Calculated properties

| crystal | symmetry | system | functional | remark | result | experimental value |
|---|---|---|---|---|---|---|
| Os3Ge7 | Im-3m | - | r²SCAN | - | density 10.78 g/cm³; energy above competing phases 57 meV/atom; cohesive energy 5.15 eV/atom; states at Fermi level 0.45 per eV per atom | - |
| half-Heusler BiPdLa | - | - | r2SCANh | - | calculated least direct gap 1.04 eV; density 9.13 g/cm³; energy above competing phases -119 meV/atom | - |
| AuCu3-type Pd₃La | - | - | r²SCAN | - | calculated band gap 0.00 eV | band gap = 0 eV (a metal, no gap) |
| Ti₄ON | I4₁md, tetragonal | - | r²SCAN | - | formation energy -1.70 eV per atom | - |
| ZnBeSi₂As₄ | I-4, tetragonal | Sb(Si) center | the study of a defect in HSE06 (with r2SCAN's lattice and size correction) | - | defect's donor level by HSE06, below the conduction-band bottom 0.42 eV; defect's acceptor level by HSE06, above the valence-band top 1.70 eV; defect's deepest level by HSE06, from the nearer band edge 0.42 eV | - |
| B2 CoTi | Pm-3m, cubic | - | r2SCAN+rVV10 | - | formation energy -0.41 eV per atom | formation enthalpy = -82.6 kJ/mol (298 K, direct synthesis calorimetry) |
| Al₅Ti₂Hf | I4/mmm, tetragonal | - | r²SCAN | - | volume 16.4 Å³ per atom | - |
| SnPO₃F | P2₁/c, monoclinic | - | r2SCAN+rVV10 | - | bulk modulus 26 GPa | - |
| ordered Hf₀.₅Zr₀.₅Tc | Fm-3m, cubic | (2 1 0) surface | r2SCAN+rVV10 | - | surface energy 2.97 J/m² | - |
| Ni3N | P6322 | (11-21) surface | RPBE | on (11−21), next to Ni | barrier to splitting gaseous CO2 in RPBE 0.685 eV; energy of CO2's fragments side by side in RPBE -0.49 eV; transition-state energy for splitting CO2 in RPBE 0.68 eV | - |
| AcAu2Cd4 | P42/mnm | (201) surface | r²SCAN | - | surface energy 0.81 J/m² | - |
| CuIrHf | Cmcm, orthorhombic | (1 3 0) surface | r²SCAN | - | work function 4.08 eV | - |
| Ruddlesden-Popper ZrBa₂O₄ | I4/mmm, tetragonal | Bᵢ center | r²SCAN | - | change of the cell's net moment with one B atom added 1 μB | - |
| TbMn2Si2 | I4/mmm | (001) surface | r²SCAN | - | work function 3.19 eV | - |
| NbHfN₃ | Pnma, orthorhombic | (1 0 0) surface | r²SCAN | - | ionization energy 5.71 eV | - |
| BeCd₃Se₄ | I-42m, tetragonal | (1 1 0) surface | HSE06, as a correction to r2SCAN+rVV10 | - | ionisation energy by HSE06 6.28 eV; electron affinity by HSE06 at the most stable face 4.12 eV | - |